Simulation summary

When KN3 [R-3m] is calculated with PBEsol, the volume is 20.2 Å³ per atom. As measured, KN3 (I4/mcm) has a volume of 16.62 Å³/atom (diffraction). When ordered LaRuGe₀.₅Si₀.₅ [P4mm] is calculated with LDA, the density of states within about 0.2 eV of the Fermi level is 0.749 states/eV per atom. We ran r²SCAN on CsAg₂F₃ [Immm] and found that its lowest optical phonon at the zone centre (negative if imaginary) is 42.57 cm⁻¹. When MgAl2Se4 [Fd-3m] is calculated with MACE-MPA-0 (machine-learned potential), the formation energy is -0.96 eV per atom. When IrAsTe [Pmn2₁] is calculated with LAK, the calculated smallest direct gap is 1.596 eV. We ran r²SCAN on cubic BaSnO₃ [Pm3̄m] and found that its volume is 14.1 Å³ per atom. In the lab, it shows a volume of 13.87 Å³/atom (diffraction). We ran r²SCAN+D4 on CdS [P4₂/mnm] and found that its volume is 26.3 Å³ per atom. As measured, CdS (F-43m) has a volume of 24.81 Å³/atom (diffraction). We ran r²SCAN on Cd3Hg2Te5 [R3m] (remark: doubtful: the gap is so narrow that the bands may be inverted) and found that its electron effective mass is 0.03 electron masses. When SrMgZn₂Al₂ [P3̄m1] is calculated with HSE06, the density of states within about 0.2 eV of the Fermi level is 0.347 states/eV per atom. When Sn3Se4Te2 [P-3m1] (-1.6% uniaxial strain along [11-20]) is calculated with HSE06+D3(BJ), the volume is 26.1 Å³ per atom. When SrZn₂PtGe [I4mm] is calculated with r²SCAN+SOC, the volume is 19.8 Å³ per atom. When AlHf4N4 [I4/m] (on the lattice of ScHf4N4) is calculated with PBEsol, the calculated band gap is 0.00 eV. When SrAgZnGa₂ [I4̄m2] is calculated with vdW-DF-cx, the volume is 20.6 Å³ per atom. When Ag2SnCl6 [R-3] is calculated with vdW-DF3-opt1, the formation energy is -0.89 eV per atom. We ran r²SCAN+SOC on LaCoP [I41md] (+0.8% biaxial strain in the (001) plane) and found that its calculated band gap is 0.00 eV. When MgZn3Se4 [P-4m2] is calculated with r²SCAN (remark: without LO-TO splitting), the highest zone-center phonon is 333 cm⁻¹.